Task: estimate the r²SCAN+rVV10+SOC result for ZnPb3SSe3 [Amm2].
Answer: computed band gap Eg 0.3 eV

Task: estimate the LDA result for CsK3AuCl3 (cesium potassium gold chloride) [Pm-3m] ((111) biaxial strain, ε = +1.5%).
Answer: computed band gap Eg 3.7 eV

Q: What does PBE0 give for Zn2KBO3Cl2 [R32] (+1.5% biaxial (0001) strain at constant perpendicular cell length)?
A: The computed band gap Eg is 6.3 eV.
Experiment gives unstrained Zn2KBO3Cl2 (R32) an optical gap of 6.42 eV (UV absorption edge).

Q: What does r²SCAN give for LaInTe2 (lanthanum indium telluride) [R3m] (uniaxial strain ∥ [11-20]: -1%)?
A: The computed band gap Eg is 0.8 eV.

Task: estimate the LAK result for ordered Sn0.25Ge1.75C [P3m1] (uniaxial strain ∥ [11-20]: -0.5%).
Answer: computed band gap Eg 0.0 eV

Q: What does HSE06 give for L12 Rh3Zr?
A: The computed band gap Eg is 0.0 eV.

Q: What does optB88-vdW give for TaNb2P3 (tantalum niobium phosphide) [Imm2]?
A: The computed band gap Eg is 0.0 eV.

Task: estimate the HSE06 result for Y4HfZr3Sb4 [C2/m].
Answer: computed band gap Eg 0.0 eV

Q: What does HISS give for half-Heusler SnAuMg?
A: The computed band gap Eg is 0.0 eV.

Task: estimate the GGA-PBEsol result for HgAg2GeS4 [I-42m] ((001) biaxial strain, ε = -2%).
Answer: computed band gap Eg 0.2 eV

Q: What does r²SCAN0 give for ordered SbSeBr0.25Cl0.75 [P3m1]?
A: The computed band gap Eg is 2.2 eV.

Task: estimate the HSE06 result for W2O2ClF5 [C2/m].
Answer: computed band gap Eg 0.0 eV